First-principles data

- IrCo2Al4 in R-3m: HSE06 theoretical VBM–CBM gap 0.0 eV
- LiYbPb(11-20) slab in P-6m2, t_film = 7.3 Å: HSE06 theoretical VBM–CBM gap 0.0 eV
- Sb2NiCS2 in Cm: r²SCAN theoretical VBM–CBM gap 0.0 eV
- Sn4Ge4Se5Te3 in Pm: HSE06 theoretical VBM–CBM gap 1.0 eV
- C54 RuAl2(100) slab, t_film = 3.5 Å: LDA theoretical VBM–CBM gap 0.0 eV; vs measured: bulk RuAl2 (Fddd): band gap 0.3 eV (polycrystal, 95% dense, Arrhenius fit of resistivity above 500 K)
- Ti5IrGa2(100) slab in I4/mmm, t_film = 4.5 Å: HSE06 theoretical VBM–CBM gap 0.0 eV
- RhO2(111) slab in Pa-3, t_film = 8.3 Å: TM theoretical VBM–CBM gap 0.0 eV
- Ti6Bi2N(0001) slab in P-3m1, t_film = 4.8 Å: HISS theoretical VBM–CBM gap 0.0 eV
- ordered MgS0.5Te0.5(110) slab in I-42d, t_film = 10.7 Å: BLYP theoretical VBM–CBM gap 2.4 eV
- NbRhPt3(001) slab in Cmcm, t_film = 5.8 Å: r2SCAN+SOC theoretical VBM–CBM gap 0.0 eV
- hexagonal Laves phase TaV2: HSE06 theoretical VBM–CBM gap 0.0 eV; vs measured: band gap 0 eV (C14, a metal, no gap)
- Zr2TeSe3 in Cm: GGA-PBEsol theoretical VBM–CBM gap 0.0 eV